We ran Tersoff (force field) on monoclinic SiO₂ (C2) (-0.8% biaxial strain parallel to (010)) and found that its mean atomic volume is 16 Å³/atom. In the lab, unstrained SiO2 (P3221) shows a volume of 12.57 Å³/atom (diffraction).
When tetragonal MgBeGe₂P₄ (I4̄) is calculated with r2SCAN, the mean atomic volume is 20 Å³/atom.
When monoclinic ZrW₂S₅Se (Cm) (+1.5% biaxial strain parallel to (001)) is calculated with rVV10, the mean atomic volume is 21 Å³/atom.
We ran r2SCAN on tetragonal Ba₂PtH₄ (I4/mmm) and found that its mean atomic volume is 17 Å³/atom.
When orthorhombic W₅Ag (Cmmm) (+1% biaxial strain parallel to (001)) is calculated with HISS, the mean atomic volume is 16 Å³/atom.
When La2Ag2O5 (C2/m) (at 8 GPa) is calculated with HSE12s, the mean atomic volume is 14 Å³/atom.
We ran PET-OMat-S+D3(BJ) (machine-learned potential) on tetragonal Rb₂CdCl₂Br₂ (I4/mmm) and found that its mean atomic volume is 33 Å³/atom.
We ran HSE06 on rhombohedral SiGe₇ (R3) and found that its mean atomic volume is 21 Å³/atom.
We ran PBEsol on tetragonal Y₂NBi (P4/nmm) (-1% biaxial strain parallel to (110)) and found that its mean atomic volume is 22 Å³/atom.
When tetragonal AgAuIn₂ (P4/mmm) (at a pressure of 10 GPa) is calculated with r2SCAN-L, the mean atomic volume is 19 Å³/atom.
We ran SevenNet-0 (machine-learned potential) on monoclinic CaOF (C2/m) and found that its mean atomic volume is 13 Å³/atom.
When tetragonal Al₄P₂BiSb (P4̄m2) is calculated with PBEsol, the mean atomic volume is 25 Å³/atom.
We ran MS0 on BaPbW2O6 (Fm-3m) and found that its mean atomic volume is 13 Å³/atom.
We ran HSE06 on orthorhombic Sr₃PdAs₄ (Immm) and found that its mean atomic volume is 27 Å³/atom.
When cubic NaSrBi (F4̄3m) is calculated with PBEsol+D3, the mean atomic volume is 37 Å³/atom.
We ran r2SCANh on tetragonal CaCuTeF (P4/nmm) (+0.75% biaxial strain parallel to (001)) and found that its mean atomic volume is 19 Å³/atom.
We ran optPBE-vdW on orthorhombic TaPd₂ (Immm) (+1.2% biaxial strain parallel to (001)) and found that its mean atomic volume is 16 Å³/atom. Measurements on unstrained TaPd2 (Immm) find a volume of 15.36 Å³/atom (diffraction).
We ran HSE06 on tetragonal Ca₄BiTe₂Br (I4/mmm) (at a pressure of 0.5 GPa) and found that its mean atomic volume is 32 Å³/atom.
When trigonal Cu₂HfP₂ (P3̄m1) (at a pressure of 8 GPa) is calculated with HSE06, the mean atomic volume is 15 Å³/atom.
We ran MS-PBEl on V (Im-3m) and found that its mean atomic volume is 13 Å³/atom. Measurements on V (Im-3m) find a volume of 13.78 Å³/atom (diffraction).
We ran PBEsol on tetragonal Zr₂AuZn (P4mm) and found that its mean atomic volume is 19 Å³/atom.
We ran HISS on hexagonal Sc₂PBi (P6₃/mmc) (at a pressure of 2 GPa) and found that its mean atomic volume is 22 Å³/atom.
When tetragonal TaSi₂C₃ (I4̄m2) is calculated with r2SCAN, the mean atomic volume is 12 Å³/atom.
When rhombohedral Ir₂Cu₂Ni (R3̄m) is calculated with HSE06, the mean atomic volume is 13 Å³/atom.
When Cd4S3Se (I4/mmm) is calculated with HISS, the mean atomic volume is 21 Å³/atom.
When monoclinic KNaYScS₄ (P2/m) is calculated with r2SCAN+D3(BJ), the mean atomic volume is 23 Å³/atom.
When cubic VFeCoSi (F4̄3m) is calculated with BEEF-vdW, the mean atomic volume is 11 Å³/atom.
We ran r2SCAN+SOC on hexagonal Ti₃SiN₂ (P6₃/mmc) and found that its mean atomic volume is 11 Å³/atom.
We ran SCAN+rVV10 on zincblende BeTe and found that its mean atomic volume is 22 Å³/atom.
We ran r2SCAN+SOC on tetragonal ZrTiCu (P4/mmm) and found that its mean atomic volume is 17 Å³/atom.
When trigonal LaLuCu₂O₄ (P3̄m1) is calculated with HSE06, the mean atomic volume is 16 Å³/atom.
When hexagonal KBeSb (P6₃/mmc) is calculated with PBEsol, the mean atomic volume is 27 Å³/atom.